{"formula": "Ta4NbW", "sg": "C2/m", "xc": "MS0", "cell volume per atom [Å³ per atom]": 17.2}
{"formula": "Cd2SeTe", "sg": "Pmm2", "xc": "Stillinger-Weber (force field)", "cell volume per atom [Å³ per atom]": 30.7}
{"formula": "MgHgTe2", "sg": "I-42d", "xc": "PET-OMAD-S (machine-learned potential)", "cell volume per atom [Å³ per atom]": 34.0}
{"formula": "KSrI3", "sg": "Cmcm", "xc": "PBEsol", "cell volume per atom [Å³ per atom]": 42.2}
{"formula": "ordered Sn0.6Si0.4", "sg": "R3m", "xc": "HISS", "cell volume per atom [Å³ per atom]": 28.1}
{"formula": "Cu2SiO3", "sg": "Cmc21", "case": "-0.8% biaxial strain in the (100) plane", "xc": "PET-MAD-S 1.6+D3(BJ) (machine-learned potential)", "cell volume per atom [Å³ per atom]": 12.4}
{"formula": "Zr2NiZn", "sg": "P4/mmm", "xc": "HSE12s", "cell volume per atom [Å³ per atom]": 17.4}
{"formula": "β-ZrSi", "xc": "rev-vdW-DF2", "cell volume per atom [Å³ per atom]": 17.6, "experiment": "volume 17.49 Å³/atom (diffraction)"}